Simulation summary

compound	symmetry	system	experimental value	functional	calculated minimum vertical band gap [eV]
cubic PbHfO3	Pm-3m	at 6 GPa	PbHfO3 (perovskite, Pbam) at ambient pressure: band gap 3.4 eV (optical measurement)	HSE06@PBE	3.517
magnesium zinc oxide MgZn₂O₃	Imm2	-	MgZn2O3 (alloy, P63mc): band gap 3.99 eV (film, optical transmission)	HSE06@PBE	3.268